{"formula": "K2OsO2Cl4", "sg": "I4/mmm", "xc": "DFT-HSE06", "volume [Å³ per atom]": 25.0, "measured": "volume = 23.76 Å³/atom (diffraction)"}
{"formula": "BiSb3SeTe5", "sg": "No. 6", "xc": "r2SCAN+D3(BJ)", "remark": "doubtful: the gap is so narrow that the bands may be inverted", "electron effective mass [electron masses]": 0.11}